Computed values

compound  space group  case  theory  remark  result  experiment
Hf$_2$SnSiO$_8$  I-4m2, No. 119  under biaxial strain of +1.5% in the (001) plane  GGA-PBE  -  conduction-band effective mass 0.54 m₀  -
Ti$_2$CS$_2$  I4/mmm, No. 139  -  r2SCAN+rVV10  doubtful  density of states within about 0.2 eV of the Fermi energy 0.197 states/eV per atom  -
Zr$_3$TiSe$_8$  Pmm2, No. 25  -  SevenNet-0 (machine-learned potential)  doubtful: it relaxed to a cell whose proportions differ from the given one's by over 8%  lowest zone-center optical phonon frequency (negative if imaginary) 29.26 1/cm  -
SnSSe  P-3m1, No. 164  -  HSE  -  theoretical band gap 0.00 eV  SnSSe (alloy, P-3m1): band gap 1.59 eV (nanostructure, diffuse reflectance)